First-principles data

[HSE06 hybrid DFT] Ti2Ca3O7 in Pbcn, #60: calculated least direct gap = 4.22 eV, calculated band gap with spin-orbit coupling = 4.14 eV; vs lab value: Ti2Ca3O7 (Cmc21): band gap = 3.94 eV (single crystal, 300 K, optical absorption)
[HSE06 hybrid DFT] CuTl2Br3Cl in Immm, #71: calculated least direct gap = 0.78 eV